{"compound": "Nb4SnC2S", "space_group": "P-6m2, hexagonal", "method": "r²SCAN", "unit-cell edge length a [Å]": 3.299, "cell parameter along the c axis [Å]": 12.64}
{"compound": "CoS2Cl2", "space_group": "C2/m, monoclinic", "method": "r²SCAN", "unit-cell edge length a [Å]": 5.873, "b-axis lattice constant [Å]": 10.13, "cell parameter along the c axis [Å]": 7.434, "ρ_calc [g/cc]": 3.089, "average nearest-neighbor distance ⟨d_NN⟩ [Å]": 2.157, "lattice parameter β (conventional cell) [°]": 109.5}
{"compound": "TaMoSe4", "space_group": "C2/m, monoclinic", "method": "r2SCAN+D3(BJ)", "unit-cell edge length a [Å]": 26.36, "b-axis lattice constant [Å]": 3.385, "cell parameter along the c axis [Å]": 5.871, "ρ_calc [g/cc]": 7.707, "average nearest-neighbor distance ⟨d_NN⟩ [Å]": 2.550, "lattice parameter β (conventional cell) [°]": 102.7}
{"compound": "PtAu2Zn", "space_group": "P4/mmm, tetragonal", "method": "r²SCAN", "unit-cell edge length a [Å]": 3.964, "cell parameter along the c axis [Å]": 4.046}
{"compound": "A15 V3Pd", "space_group": "Pm-3n", "system": "Sn substituting for V, 1 in 24", "method": "r²SCAN", "unit-cell edge length a [Å]": 4.806, "mean distance between the dopant and its 14 nearest neighbours [Å]": 2.850, "relative change in volume per atom [%]": 1.579}
{"compound": "PtZn8", "space_group": "I4/mmm, tetragonal", "method": "GGA-PBEsol", "unit-cell edge length a [Å]": 8.135, "cell parameter along the c axis [Å]": 3.766, "ρ_calc [g/cc]": 9.569, "average nearest-neighbor distance ⟨d_NN⟩ [Å]": 2.683, "mean bond length at the Zn site for 12-fold coordination [Å]": 2.695}
{"compound": "Zr2ZnIn", "system": "(100)-oriented slab, t_film ≈ 11 Å, surface ∥ parent {110}_tet", "method": "GGA-PBEsol", "unit-cell edge length a [Å]": 4.329, "b-axis lattice constant [Å]": 8.350, "average nearest-neighbor distance ⟨d_NN⟩ [Å]": 2.954, "thickness d from the bottommost to the topmost atom [Å]": 8.892}
{"compound": "Nb3Si5C8", "space_group": "P3m1, trigonal", "method": "r²SCAN", "unit-cell edge length a [Å]": 3.184, "cell parameter along the c axis [Å]": 21.59}
{"compound": "delta-TiN", "system": "Pd_{Ti} center, with 3.7% palladium", "method": "r²SCAN", "unit-cell edge length a [Å]": 4.247, "relative change in volume per atom [%]": 1.049}
{"compound": "Cu2ZnSnSe4", "space_group": "I-42m, tetragonal", "system": "Zr_{Cu} center, 1/10 substitution", "method": "r²SCAN", "unit-cell edge length a [Å]": 5.745, "cell parameter along the c axis [Å]": 11.58, "mean distance between the dopant and its 4 nearest neighbours [Å]": 2.569, "relative change in volume per atom [%]": 3.438}
{"compound": "SrSi7P10", "space_group": "P1, triclinic", "system": "Te_{P} center (site 10 of 10), with 10% tellurium", "method": "r²SCAN", "unit-cell edge length a [Å]": 6.179, "b-axis lattice constant [Å]": 8.339, "cell parameter along the c axis [Å]": 8.293, "mean distance between the dopant and its 3 nearest neighbours [Å]": 2.620, "relative change in volume per atom [%]": 3.706}
{"compound": "Zr2Pd9Cu", "space_group": "P4/mmm", "system": "Hf substituting for Zr, 1 in 4", "method": "r²SCAN", "unit-cell edge length a [Å]": 3.972, "cell parameter along the c axis [Å]": 11.71, "mean distance between the dopant and its 12 nearest neighbours [Å]": 2.801, "relative change in volume per atom [%]": -0.223}
{"compound": "NaBaBO3", "space_group": "C2/m, monoclinic", "method": "HSE", "unit-cell edge length a [Å]": 9.558, "b-axis lattice constant [Å]": 5.556, "cell parameter along the c axis [Å]": 6.209, "experiment": "a = 9.561, b = 5.561, c = 6.173 Å (diffraction, on the paper's own axes)"}
{"compound": "Al2Cu", "space_group": "P21/m", "method": "r²SCAN", "unit-cell edge length a [Å]": 4.598, "b-axis lattice constant [Å]": 2.782, "cell parameter along the c axis [Å]": 6.655, "ρ_calc [g/cc]": 4.585, "average nearest-neighbor distance ⟨d_NN⟩ [Å]": 2.595, "lattice parameter β (conventional cell) [°]": 90.50, "experiment": "Al2Cu (θ, tetragonal, I4/mcm): density 4.34 g/cm³"}
{"compound": "TiAl5", "space_group": "C2/m, monoclinic", "method": "r²SCAN", "unit-cell edge length a [Å]": 5.013, "b-axis lattice constant [Å]": 8.487, "cell parameter along the c axis [Å]": 4.845, "ρ_calc [g/cc]": 3.159, "average nearest-neighbor distance ⟨d_NN⟩ [Å]": 2.785, "lattice parameter β (conventional cell) [°]": 111.2}
{"compound": "Mg2Zn4S5Se", "space_group": "Cm, monoclinic", "method": "r²SCAN", "unit-cell edge length a [Å]": 14.47, "b-axis lattice constant [Å]": 3.906, "cell parameter along the c axis [Å]": 9.310}
{"compound": "V2GaC", "space_group": "P6_3/mmc, hexagonal", "system": "Y_{V} center, with 6.25% yttrium", "method": "r²SCAN", "unit-cell edge length a [Å]": 2.955, "cell parameter along the c axis [Å]": 12.97, "mean distance between the dopant and its 3 nearest neighbours [Å]": 2.313, "relative change in volume per atom [%]": 4.039}
{"compound": "BaGa2Ge2", "space_group": "P-3m1, trigonal", "system": "Cu_{Ge} center, with 8.33% copper", "method": "r²SCAN", "unit-cell edge length a [Å]": 4.319, "cell parameter along the c axis [Å]": 7.679, "mean distance between the dopant and its 4 nearest neighbours [Å]": 2.460, "relative change in volume per atom [%]": -0.068}
{"compound": "Pd3Au3Ga2", "space_group": "P-62m, hexagonal", "system": "Ni_{Pd} center, 1/9 substitution", "method": "r²SCAN", "unit-cell edge length a [Å]": 6.975, "cell parameter along the c axis [Å]": 2.967, "mean distance between the dopant and its 12 nearest neighbours [Å]": 2.758, "relative change in volume per atom [%]": -1.244}
{"compound": "Ruddlesden-Popper Ba2SnO4", "space_group": "I4/mmm, tetragonal", "system": "tin-site vanadium, 1/5 substitution", "method": "HSE", "unit-cell edge length a [Å]": 4.126, "cell parameter along the c axis [Å]": 13.21, "mean distance between the dopant and its 6 nearest neighbours [Å]": 1.965, "relative change in volume per atom [%]": -1.627}
{"compound": "Mg2Y6C", "space_group": "C2/m, monoclinic", "method": "GGA-PBEsol", "unit-cell edge length a [Å]": 12.03, "b-axis lattice constant [Å]": 6.986, "cell parameter along the c axis [Å]": 6.967, "ρ_calc [g/cc]": 4.129, "average nearest-neighbor distance ⟨d_NN⟩ [Å]": 2.589, "lattice parameter β (conventional cell) [°]": 125.3}
{"compound": "CoAuSn2", "space_group": "P-3m1, trigonal", "system": "Fe_{Co} center, 1/9 substitution", "method": "r²SCAN", "unit-cell edge length a [Å]": 4.108, "cell parameter along the c axis [Å]": 5.320, "mean distance between the dopant and its 8 nearest neighbours [Å]": 2.674, "relative change in volume per atom [%]": 0.852}
{"compound": "kotulskite (PdTe)", "space_group": "P6_3/mmc, hexagonal", "system": "palladium-site vanadium, 1/16 substitution", "method": "r²SCAN", "unit-cell edge length a [Å]": 4.182, "cell parameter along the c axis [Å]": 5.756, "mean distance between the dopant and its 8 nearest neighbours [Å]": 2.833, "relative change in volume per atom [%]": 0.354}
{"compound": "La2Sb", "space_group": "P4/nmm, tetragonal", "method": "r²SCAN", "unit-cell edge length a [Å]": 4.685, "cell parameter along the c axis [Å]": 9.157}
{"compound": "Mg2AgGaS4", "space_group": "I-42m, tetragonal", "method": "r²SCAN", "unit-cell edge length a [Å]": 5.732, "cell parameter along the c axis [Å]": 10.73}
{"compound": "MgCd3Te4", "space_group": "I-42m", "system": "Ga substituting for Cd (site 1 of 2), 1 in 12", "method": "r²SCAN", "unit-cell edge length a [Å]": 6.560, "cell parameter along the c axis [Å]": 12.97, "mean distance between the dopant and its 4 nearest neighbours [Å]": 2.808, "relative change in volume per atom [%]": -0.028}
{"compound": "ScPd5Te", "space_group": "P4/mmm", "method": "r²SCAN", "unit-cell edge length a [Å]": 4.063, "cell parameter along the c axis [Å]": 7.390}
{"compound": "Hg3Zn5Te8", "space_group": "Cm, monoclinic", "system": "Cu_{Zn} center (site 3 of 4), 1/10 substitution", "method": "r²SCAN", "unit-cell edge length a [Å]": 15.36, "b-axis lattice constant [Å]": 8.798, "cell parameter along the c axis [Å]": 7.711, "mean distance between the dopant and its 4 nearest neighbours [Å]": 2.565, "relative change in volume per atom [%]": -1.033}
{"compound": "IrCo7Ni2", "space_group": "C2/m", "method": "GGA-PBEsol", "unit-cell edge length a [Å]": 12.94, "b-axis lattice constant [Å]": 2.509, "cell parameter along the c axis [Å]": 6.947, "ρ_calc [g/cc]": 11.04, "average nearest-neighbor distance ⟨d_NN⟩ [Å]": 2.439, "lattice parameter β (conventional cell) [°]": 105.5}
{"compound": "MgNi3", "space_group": "P-4m2, tetragonal", "method": "r²SCAN", "unit-cell edge length a [Å]": 4.694, "cell parameter along the c axis [Å]": 6.659}
{"compound": "Cu2GaBS4", "space_group": "C2, monoclinic", "method": "HSE", "unit-cell edge length a [Å]": 7.338, "b-axis lattice constant [Å]": 9.816, "cell parameter along the c axis [Å]": 5.189, "ρ_calc [g/cc]": 4.221, "average nearest-neighbor distance ⟨d_NN⟩ [Å]": 2.078, "mean bond length at the B site for 4-fold coordination [Å]": 1.938}
{"compound": "GaAl2PAs2", "space_group": "P3m1", "system": "Cd substituting for Ga (next to 1 As and 3 P), 1 in 8", "method": "r²SCAN", "unit-cell edge length a [Å]": 3.975, "cell parameter along the c axis [Å]": 19.48, "mean distance between the dopant and its 4 nearest neighbours [Å]": 2.543, "relative change in volume per atom [%]": 0.888}